Computed values

1. diopside (calcium magnesium disilicate): MS2 isotropic shear modulus 72.0 GPa, isotropic modulus of elasticity E 179 GPa, ν (polycrystalline) 0.240, C11 212 GPa, C12 75.3 GPa, C13 60.1 GPa; vs observed: shear modulus = 67 GPa (clinopyroxene, 298 K), Young's modulus = 165 GPa (diopside, polycrystal, quasi-isotropic average), Poisson's ratio = 0.26 (diopside, polycrystal, quasi-isotropic average)
2. Tm1 Zn1 (Pm-3m): revPBE+D3 isotropic shear modulus 39.3 GPa, isotropic modulus of elasticity E 99.5 GPa, ν (polycrystalline) 0.267, C11 102 GPa, C12 55.7 GPa, C13 55.7 GPa; vs observed: shear modulus = 38.1 GPa (single crystal, 300 K, Hill average of measured single-crystal elastic constants), Young's modulus = 97 GPa (single crystal, 300 K, Hill average of measured single-crystal elastic constants), Poisson's ratio = 0.27 (single crystal, 300 K, Hill average of measured single-crystal elastic constants), C11 = 103 GPa (300 K), C12 = 55.2 GPa (at 300 K)
3. cubic Laves phase HfV2: r2SCAN+rVV10 isotropic shear modulus 31.5 GPa, isotropic modulus of elasticity E 87.0 GPa, ν (polycrystalline) 0.381; vs observed: Poisson's ratio = 0.37 (300 K, ultrasonic)
4. rock-salt magnesium monosulfide: HSE06+D3 isotropic shear modulus 63.8 GPa, isotropic modulus of elasticity E 154 GPa, ν (polycrystalline) 0.207, C11 178 GPa, C12 42.4 GPa, C13 42.4 GPa
5. half-Heusler titanium cobalt antimonide (F-43m): r2SCANh isotropic shear modulus 88.9 GPa, isotropic modulus of elasticity E 225 GPa, ν (polycrystalline) 0.268, C11 305 GPa, C12 90.4 GPa, C13 90.4 GPa; vs observed: Young's modulus = 196 GPa (sound velocities)
6. Br1 Cu1 Se3 (Pmna): revPBE+D3 isotropic shear modulus 18.1 GPa, isotropic modulus of elasticity E 45.1 GPa, ν (polycrystalline) 0.249, C11 78.1 GPa, C12 12.6 GPa, C13 27.2 GPa
7. spinel cobaltosic oxide: BEEF-vdW isotropic shear modulus 80.5 GPa, isotropic modulus of elasticity E 212 GPa, ν (polycrystalline) 0.317, C11 280 GPa, C12 149 GPa, C13 149 GPa; vs observed: shear modulus = 83.7 GPa (polycrystal, 295 K, resonant ultrasound spectroscopy), Young's modulus = 219 GPa (polycrystal, 295 K, resonant ultrasound spectroscopy), Poisson's ratio = 0.308 (polycrystal, 295 K, resonant ultrasound spectroscopy)
8. hexagonal vanadium diboride: BEEF-vdW isotropic shear modulus 244 GPa, isotropic modulus of elasticity E 571 GPa, ν (polycrystalline) 0.167, C11 684 GPa, C12 118 GPa, C13 127 GPa; vs observed: Young's modulus = 510 GPa
9. B2 TmCd: revPBE+D3 isotropic shear modulus 31.8 GPa, isotropic modulus of elasticity E 82.4 GPa, ν (polycrystalline) 0.294, C11 86.0 GPa, C12 56.9 GPa, C13 56.9 GPa
10. rock-salt RbI (Fm-3m): r2SCAN+D4 isotropic shear modulus 5.73 GPa, isotropic modulus of elasticity E 14.8 GPa, ν (polycrystalline) 0.289, C11 29.7 GPa, C12 2.6 GPa, C13 2.6 GPa; vs observed: shear modulus = 5 GPa, Young's modulus = 13 GPa (polycrystal, 298 K), Poisson's ratio = 0.304 (rock salt, 295 K, Hill average of measured single-crystal constants, ultrasonic pulse), C11 = 25.6 GPa (rock-salt, single crystal, 300 K), C12 = 3.82 GPa (cubic, single crystal, 300 K)
11. metallic silver: LAK isotropic shear modulus 20.4 GPa, isotropic modulus of elasticity E 55.6 GPa, ν (polycrystalline) 0.360, C11 81.3 GPa, C12 58.8 GPa, C13 58.8 GPa; vs observed: shear modulus = 27 GPa (isotropic), Young's modulus = 82.7 GPa (293 K, isotropic aggregate), Poisson's ratio = 0.37 (fcc, 298 K), C11 = 120 GPa (fcc, single crystal, 298 K), C12 = 93 GPa (cubic, single crystal, 298 K, adiabatic)
12. half-Heusler LaPdBi: r2SCAN0 isotropic shear modulus 38.8 GPa, isotropic modulus of elasticity E 100 GPa, ν (polycrystalline) 0.290, C11 142 GPa, C12 48.6 GPa, C13 48.6 GPa; vs observed: Young's modulus = 83 GPa (half-Heusler, polycrystal, spark plasma sintered, PEM)
13. chalcopyrite ZnSiP2 (I-42d): revPBE+D3 isotropic shear modulus 55.5 GPa, isotropic modulus of elasticity E 140 GPa, ν (polycrystalline) 0.260, C11 147 GPa, C12 68.9 GPa, C13 74.0 GPa
14. Co3Al2Si3O12 garnet: r2SCAN+rVV10 isotropic shear modulus 97.1 GPa, isotropic modulus of elasticity E 250 GPa, ν (polycrystalline) 0.285, C11 327 GPa, C12 126 GPa, C13 126 GPa
15. potassium lead chloride (P2_1/c): PBE (remark: it relaxed far from the starting structure) isotropic shear modulus 9.05 GPa, isotropic modulus of elasticity E 22.8 GPa, ν (polycrystalline) 0.261, C11 33.4 GPa, C12 9.3 GPa, C13 15.1 GPa; vs observed: shear modulus = 11 GPa (monoclinic, G44 component), Young's modulus = 24.9 GPa (single crystal, E2, along axis 2, approximate)
16. rock-salt lanthanum monotelluride (Fm-3m): PBEsol isotropic shear modulus 23.4 GPa, isotropic modulus of elasticity E 62.5 GPa, ν (polycrystalline) 0.333, C11 162 GPa, C12 12.8 GPa, C13 12.8 GPa
17. barium manganese tetrafluoride (Cmc2_1): B3LYP isotropic shear modulus 22.7 GPa, isotropic modulus of elasticity E 60.0 GPa, ν (polycrystalline) 0.321, C11 127 GPa, C12 35.7 GPa, C13 56.6 GPa
18. rock-salt EuTe (Fm-3m): r2SCANh isotropic shear modulus 24.6 GPa, isotropic modulus of elasticity E 60.0 GPa, ν (polycrystalline) 0.222, C11 90.9 GPa, C12 8.6 GPa, C13 8.6 GPa; vs observed: C11 = 93.6 GPa (77.6 K), C12 = 6.7 GPa (single crystal, 77.6 K, ultrasonic velocities)
19. rock-salt vanadium(III) nitride: rev-vdW-DF2 isotropic shear modulus 163 GPa, isotropic modulus of elasticity E 420 GPa, ν (polycrystalline) 0.287, C11 647 GPa, C12 170 GPa, C13 170 GPa; vs observed: shear modulus = 142 GPa (NaCl type), Young's modulus = 357 GPa (NaCl type); VN (Fm-3m): Poisson's ratio = 0.256 (film, VRH average of measured elastic constants), C11 = 533 GPa (film, line-focus acoustic microscopy), C12 = 135 GPa (film, line-focus acoustic microscopy)
20. lithium metagermanate (Cmc2_1): RPBE isotropic shear modulus 40.7 GPa, isotropic modulus of elasticity E 99.8 GPa, ν (polycrystalline) 0.227, C11 119 GPa, C12 33.8 GPa, C13 35.0 GPa
21. calcite-type zinc(II) carbonate: revPBE isotropic shear modulus 41.0 GPa, isotropic modulus of elasticity E 108 GPa, ν (polycrystalline) 0.322, C11 199 GPa, C12 97.1 GPa, C13 57.0 GPa
22. spessartine (Mn3Al2Si3O12): MS2 isotropic shear modulus 90.8 GPa, isotropic modulus of elasticity E 233 GPa, ν (polycrystalline) 0.281, C11 302 GPa, C12 114 GPa, C13 114 GPa; vs observed: shear modulus = 96.3 GPa (Brillouin scattering), Poisson's ratio = 0.274 (garnet, 298 K, Hill average from single-crystal constants, resonance), C11 = 310 GPa (295 K, Brillouin scattering), C12 = 113.5 GPa (spessartite, garnet, single crystal, 298 K, 95 mol% spessartite)
23. cubic nickelous oxide: vdW-DF3-opt2 isotropic shear modulus 77.9 GPa, isotropic modulus of elasticity E 208 GPa, ν (polycrystalline) 0.334, C11 372 GPa, C12 127 GPa, C13 127 GPa; vs observed: shear modulus = 84 GPa (298 K, fully dense), Young's modulus = 231.9 GPa (single crystal, 298 K), Poisson's ratio = 0.28 (single crystal, 298 K), C11 = 271 GPa (298 K, ultrasonic), C12 = 125 GPa (298 K, ultrasonic)
24. filled skutterudite PrRu4P12: AM05 isotropic shear modulus 106 GPa, isotropic modulus of elasticity E 266 GPa, ν (polycrystalline) 0.255, C11 320 GPa, C12 112 GPa, C13 112 GPa